formula & space group & system & experiment & method & remark & result \\
\hline
calcium-doped HfO$_2$ in the polar Pca2_1 phase, Ca on 3.12% of cation sites with compensating V_O on 1.56% of O sites & - & 0 GPa, Hf$_{31}$CaO$_{63}$ quasirandom supercell, single configuration & - & DFT-PBEsol & not checked against measurements & theoretical band gap (counting any defect levels) 3.64 eV \\
antipolar orthorhombic (Pbca) ZrO2 with Gd on 12.5% of the cation sites and Ta on 12.5% of the cation sites & - & stress-free, one quasi-random Zr24Gd4Ta4O64 cell & - & HSE06 on r2SCAN+rVV10 geometries & not checked against measurements; 4f levels left out & theoretical band gap (counting any defect levels) 5.01 eV \\
AlN, layered hexagonal, buckling suppressed by constraint, B dopant on 16.7% of cation sites & - & in-plane cell vectors of the wurtzite phase's (0001) plane scaled by +1% biaxial strain, one special quasi-random Al$_{40}$B$_8$N$_{48}$ cell & - & r2SCAN+rVV10 & the same calculation in HSE06 missed its lab check & theoretical band gap (counting any defect levels) 3.66 eV \\
layered hexagonal phase of AlN containing zinc at 4.17% and silicon at 4.17% of the cation sites, constrained to stay flat & - & 0 GPa, Al$_{44}$Zn$_2$Si$_2$N$_{48}$ quasirandom supercell, single configuration & - & DFT-r2SCAN & the same calculation in HSE06 missed its lab check & theoretical band gap (counting any defect levels) 3.84 eV \\
zinc blende ZnO doped with 16.7% Mg on the cation sites & - & 0 GPa, Zn$_{40}$Mg$_8$O$_{48}$ quasirandom supercell, single configuration & - & HSE06 on r2SCAN+rVV10 geometries & this method missed its lab check & theoretical band gap (counting any defect levels) 2.82 eV \\
perovskite SrTiO3 with 1 Mg for Ti and 2 La for Sr in 8 formula units & - & lowest arrangement found, stress-free, space group P1 & - & r2SCAN+rVV10 & not checked against measurements & theoretical band gap 2.51 eV \\
Ga$_{0.75}$Sc$_{0.25}$N, layered hexagonal, buckling suppressed by constraint, B dopant on 2.08% of cation sites & - & 0 GPa, Ga$_{35}$Sc$_{12}$BN$_{48}$ quasirandom supercell, single configuration & - & HSE06 on r2SCAN+rVV10 geometries & this method missed its lab check & theoretical band gap (counting any defect levels) 2.85 eV \\
a parallel bilayer of InSe in AbbA BccB stacking & - & sites lettered from the bottom, anions in capitals & - & DFT (LDA) & not checked against measurements & theoretical band gap 1.07 eV \\
scandium-doped ZrO$_2$ in the polar Pca2_1 phase, Sc on 6.25% of cation sites with compensating V_O on 1.56% of O sites & - & (001) film, -3% epitaxial strain, one Zr$_{30}$Sc$_2$O$_{63}$ SQS supercell & - & DFT-PBEsol & not checked against measurements & theoretical band gap (counting any defect levels) 3.35 eV \\
layered hexagonal (held flat) GaN with Ca on 4.17% of the cation sites and Ta on 2.08% of the cation sites & - & stress-free, one quasi-random Ga45Ca2TaN48 cell & - & r2SCAN+rVV10 & the same calculation in HSE06 missed its lab check & theoretical band gap (counting any defect levels) 1.79 eV \\
Gd,Nb-codoped polar orthorhombic HfO$_2$ (Pca2₁) with 3.12% Gd and 3.12% Nb on the cation sites & - & 0 GPa, Hf$_{30}$GdNbO$_{64}$ quasirandom supercell, single configuration & - & r2SCAN+rVV10 & not checked against measurements; 4f levels left out & theoretical band gap (counting any defect levels) 3.53 eV \\
wurtzite-type Al$_{0.75}$Sc$_{0.25}$N with gadolinium substituted on 2.08% of the cation sites & - & 0 GPa, Al$_{35}$Sc$_{12}$GdN$_{48}$ quasirandom supercell, single configuration & - & DFT-HSE06 & this method missed its lab check; 4f levels left out & theoretical band gap (counting any defect levels) 4.77 eV \\
zb-AlN:Hf with Hf on 6.25% of cation sites and compensating cation vacancies on 2.08% & - & 0 GPa, Al$_{44}$Hf$_3$N$_{48}$ quasirandom supercell, single configuration & - & HSE06 on r2SCAN+rVV10 geometries & this method missed its lab check & theoretical band gap (counting any defect levels) 2.90 eV \\
wurtzite GaN with Sc on 12.5% of the cation sites & - & stress-free, one quasi-random Ga42Sc6N48 cell, lowest unconstrained path found for polarization reversal in 48 formula units & - & HSE06 on r2SCAN+rVV10 geometries & - & theoretical band gap (at the transition state) 3.23 eV \\
wurtzite-type AlN with boron substituted on 25% of the cation sites & - & 0 GPa, Al$_{36}$B$_{12}$N$_{48}$ quasirandom supercell, single configuration & - & DFT (LDA) & the same calculation in HSE06 missed its lab check & theoretical band gap (counting any defect levels) 3.82 eV \\
polar orthorhombic ZrO$_2$ (space group Pca2₁) & - & (111) thin film under -1% biaxial strain & - & DFT (LDA) & not checked against measurements & theoretical band gap 3.92 eV \\
(21$\bar{3}$0)-plane 180° domain wall of wz-AlN & - & IDB* structure, kink-kink separation 2.5 cells, kink-mediated wall motion using the existing kinks, ε$_{biax}$ = +5% (⊥ polar axis) & - & HSE06 on r2SCAN+rVV10 geometries & not checked against measurements; small changes of the gap are unreliable & theoretical band gap (of a single domain, on the supercell's k-mesh) 4.60 eV; theoretical band gap (with the walls, on the supercell's k-mesh) 4.51 eV; VBM shift relative to a single domain 0.06 eV; conduction band edge relative to a single domain's -0.03 eV \\
wurtzite AlN with 25% Zn and 12.5% V on the cation sublattice & - & 0 GPa, Al$_{30}$Zn$_{12}$V$_6$N$_{48}$ quasirandom supercell, single configuration & - & DFT-HSE06 & this method missed its lab check & theoretical band gap (counting any defect levels) 1.17 eV \\
ZrO$_2$ with the monoclinic P21/c structure and dual cation substitution by Sc (3.12%) and V (3.12%) & - & 0 GPa, Zr$_{30}$ScVO$_{64}$ quasirandom supercell, single configuration & - & DFT-r2SCAN & not checked against measurements & theoretical band gap (counting any defect levels) 2.12 eV \\
monoclinic (P21/c) Hf0.5Zr0.5O2 & - & clamped to the polar phase's (011) plane at -2% biaxial strain, in its own lowest orientation, one quasi-random Hf16Zr16O64 cell & - & r2SCAN+rVV10 & not checked against measurements & theoretical band gap 4.51 eV \\
TiO$_2$ in the rutile structure with Ga on 1 of the Ti sites and H on 1 of the interstitial sites in 8 formula units & - & most stable configuration found, fully relaxed cell, P1 symmetry & - & DD-PBE0 on r2SCAN+rVV10 geometries & not checked against measurements & theoretical band gap 3.48 eV \\
layered hexagonal (held flat) Ga0.75Sc0.25N with Y on 4.17% of the cation sites & - & stress-free, one quasi-random Ga34Sc12Y2N48 cell & - & DFT-r2SCAN & the same calculation in HSE06 missed its lab check & theoretical band gap (counting any defect levels) 1.86 eV \\
RuAl$_2$ & Fddd & - & band gap = 0.3 eV (polycrystal, 95% dense, Arrhenius fit of resistivity above 500 K) & rev-vdW-DF2 & on a k-mesh that can miss the band edges & theoretical band gap 0.08 eV \\
TiO$_2$ in the rutile structure with Be on 1 of the Ti sites and F on 2 of the O sites in 8 formula units & - & minimum-energy configuration among those examined, no residual stress, sp. gr. Cm & - & DFT-PBEsol & not checked against measurements & theoretical band gap 2.26 eV \\